evGW@r2SCAN run on BeCd3S2Se2 (R3m, rhombohedral) finished: calculated energy band gap = 2.30 eV
hybrid DFT (HSE06) run on InGa6P3As4 (R3m, rhombohedral), biaxially strained by +3% in the (0001) plane finished: calculated energy band gap = 1.11 eV
DFT-LDA run on ordered CsHgBrI1.5Cl0.5 (Pm, monoclinic), +0.8% uniaxial deformation along [001] finished: calculated energy band gap = 2.27 eV
DFT (PBEsol) run on MgHf2N (R-3m, rhombohedral), C2/m symmetry prior to optimization finished: calculated energy band gap = 0.00 eV
HSE06+D3 run on 4H-SnS2, +2% uniaxial deformation along [11-20] finished: calculated energy band gap = 2.14 eV [measured: unstrained SnS2 (4-layer polytype, P63mc): band gap = 2.22 eV (optical absorption)]
hybrid DFT (HSE06) run on elpasolite Cs2KGaF6 finished: calculated energy band gap = 8.67 eV
hybrid DFT (HSE06) run on YZnAl4 (F-43m, cubic) finished: calculated energy band gap = 0.00 eV
DFT (r2SCAN) run on ordered BeZnS0.5Te1.5 (R3m, rhombohedral), shear strain of +2.25% between the [11-20] and [0001] directions finished: calculated energy band gap = 1.21 eV